r2SCAN+rVV10 predicts that tetragonal Li2Cs3Br3Cl2 (space group I4/mmm) has a volume of 33 Å³ per atom.
r²SCAN predicts that monoclinic Ti-Nb-Mo compound Ti2Nb2Mo3 (space group C2/m) has a volume of 16 Å³ per atom.
r²SCAN predicts that orthorhombic Ho2Si2O7 (space group Pnma) has a volume of 13 Å³ per atom. Measurements on Ho2Si2O7 (P-1) find a volume of 11.91 Å³/atom (diffraction).
r²SCAN gives monoclinic Li-Ag-Hg compound Li3AgHg (space group C2/c) a volume of 17 Å³ per atom.
r²SCAN predicts that tetragonal La-Mg-Ag compound LaMg2Ag2 (space group I4/mmm) has a volume of 24 Å³ per atom.
r2SCAN+rVV10 gives tetragonal cesium potassium tin bromide Cs2KSn2Br7 (space group I4/mmm) a volume of 40 Å³ per atom.
r2SCAN+U predicts that monoclinic lead zinc neptunium oxide Pb2ZnNpO6 (space group P21/c) has a volume of 14 Å³ per atom.
r²SCAN gives cubic La-Sc-Ga compound LaScGa2 (space group Fm-3m) a volume of 23 Å³ per atom.
r2SCAN+rVV10 predicts that monoclinic Sr4SbAt5 (space group C2/m) has a volume of 45 Å³ per atom.
r2SCAN+rVV10 predicts that triclinic SbO2H5F6 (space group P-1) has a volume of 10 Å³ per atom.
r2SCAN+rVV10 gives orthorhombic silver indium diselenide a volume of 28 Å³ per atom. In experiments on AgInSe2 (I-42d), the volume is 27.00 Å³/atom (diffraction).
r²SCAN gives tetragonal Ca-Pd-Ga-Sn compound Ca2Pd4Ga3Sn (space group P-4m2) a volume of 20 Å³ per atom.
r2SCAN+rVV10 predicts that triclinic C13H10BrN3O2 (space group P-1) has a volume of 10 Å³ per atom.
r²SCAN predicts that tetragonal V-Ni-Cu compound VNi2Cu (space group P4/mmm) has a volume of 11 Å³ per atom.
r²SCAN predicts that orthorhombic Sr-Ca-Zn compound Sr5CaZn6 (space group Cmmm) has a volume of 28 Å³ per atom.
r²SCAN gives orthorhombic Ti-Rh-Cu compound Ti4RhCu (space group Cmmm) a volume of 15 Å³ per atom.